CsGaS2-mC16 (C2/c), (010) surface by HSE06, as a correction to r2SCAN+rVV10 => ionisation energy by HSE06 5.45 eV, electron affinity by HSE06 1.03 eV
Sc2CdS4 thiospinel by r2SCAN => magnetic moment 0.0 μB/atom
Ga3CuLa (1 0 1) surface (No. 107) by r2SCAN => surface energy 1.3 J/m2
MgTe (No. 216) by derived from r2SCAN+rVV10, and from the RPA on the lowest face (on RPBE's orbitals, with r2SCAN+rVV10's relaxation) => Griffith toughness by the RPA 0.177 MPa √m
Bi4Ba3Li4 (No. 71) by r2SCAN => bulk modulus 30 GPa
Ga3InO6 (No. 2), fluorine interstitial (F_i) by the study of a defect (r2SCAN, against HSE06's band edges) => defect's formation energy in mid-gap, under the growth that favours it 2.67 eV, interstitial's formation energy in mid-gap, from its element -0.15 eV
Mg4BaSi3 (1 1 2) surface (No. 123) by PBEsol => surface energy 0.9 J/m2
SiP2O7 (No. 176) by r2SCAN => bulk modulus 95 GPa
PaLi3S4 (No. 13) by r2SCAN+rVV10 (remark: or more) => electron mass in the heaviest direction 50 mₑ
Ga2ZnGeN4 (No. 121) by G0W0 with spin-orbit coupling => theoretical band gap 3.2 eV [measured: Ga2ZnGeN4 (alloy, P63mc): band gap = 3.02 eV]
WAs2 (No. 12) by r2SCAN => volume 17 Å³/atom
Zn56Mg7BaO64 (No. 8) by r2SCAN => formation energy -1.8 eV/atom